Q: What does r2SCAN+rVV10 give for hexagonal ScGaO<sub>3</sub> [No. 185]?
A: The hydrostatic piezoelectric strain constant is 0.8 pC/N, the lowest eigenvalue of the piezoelectric strain tensor d<sub>3jk</sub> (field along polar axis 3) is -0.7 pC/N, the maximum shear-mode piezoelectric charge coefficient is 2.3 pC/N and the max. thickness-shear k² is 0.4 %.

Task: estimate the vdW-DF3-opt2 result for orthorhombic Hf<sub>3</sub>B<sub>4</sub> [No. 71].
Answer: density ρ 11.90 g/cm3, signed distance to the hull of all other phases (positive above) 21 meV per atom and D(E<sub>F</sub>) 0.34 per eV per atom

Task: estimate the hybrid DFT (HSE06) result for trigonal ordered Mg<sub>0.25</sub>Zn<sub>0.75</sub>S [No. 156].
Answer: calculated E<sub>gap</sub> 3.55 eV
Measurements on Mg0.25Zn0.75S (alloy, P63mc) find a band gap of 3.95 eV (film, 300 K, optical transmission).

Q: What does DFT (r2SCAN) give for hexagonal ScCuGe [No. 189]?
A: The atomic volume is 16.1 Å3/atom.

Q: What does DFT (r2SCAN) give for Ca3SbN [Pm-3m]?
A: The atomic volume is 22.8 Å3/atom.
In the lab, Ca3SbN (Pm-3m) shows a volume of 22.87 Å³/atom (diffraction).

Q: What does r2SCAN+rVV10 give for monoclinic LiCrBr<sub>4</sub> [No. 13]?
A: The layer exfoliation energy is 12.9 meV/Å².

Task: estimate the HSE06, on the structure from r2SCAN+U, of the electrons alone, at long wavelengths result for rhombohedral BiMg<sub>2</sub>FeO<sub>6</sub> [No. 146].
Answer: n<sub>HSE06</sub> 2.183 and birefringence Δn calculated with HSE06 0.003

Task: estimate the DFT (r2SCAN) result for SrAgAs [P63/mmc].
Answer: frequency of the highest optical mode at q = 0 neglecting LO–TO splitting 176 cm-1, lowest optical phonon frequency 60 cm-1 and frequency of Sr vibrating in phase with its periodic images 104.9 cm-1

Task: estimate the r2SCAN+rVV10 result for the orthorhombic TlSn<sub>3</sub>Te<sub>4</sub>(201) surface [No. 65].
Answer: workfunction 4.61 eV

Q: What does hybrid DFT (HSE06) give for monoclinic TlBiP<sub>2</sub>Se<sub>6</sub> [No. 14]?
A: The calculated minimum direct band gap is 1.82 eV.
When TlBiP2Se6 (P21/c) is measured, the band gap is 1.27 eV (powder, 295 K, diffuse reflectance).

Task: estimate the Boltzmann transport at a constant relaxation time (r2SCAN's bands fitted to HSE06's, with spin-orbit coupling) result for hexagonal AlS (aluminium monosulfide) [No. 194] (temperature: 600, bands: hse06, doping: 19).
Answer: p-type Seebeck coefficient S (10¹⁹ cm⁻³, 600 K, CRTA) 445 μV/K, hole conductivity effective mass at 600 K and a carrier concentration of 10¹⁹ cm⁻³ 0.77 m0, Fermi surface complexity factor at a hole concentration of 10¹⁹ cm⁻³ and 600 K 3.0, p-type PF_max (600 K, τ = 10 fs) 25.4 μW/(cm K²), maximum p-type power factor along the best axis at 600 K (τ = 10 fs) 58.5 μW/(cm K²) and p-type PF_best/PF_worst at 600 K and the optimal doping for the best axis 6.4

Task: estimate the r2SCAN+rVV10 result for monoclinic ordered Hg<sub>0.5</sub>Zn<sub>0.5</sub>Te<sub>0.25</sub>Se<sub>0.75</sub> [No. 5].
Answer: total magnetic moment per atom 0.00 μB/atom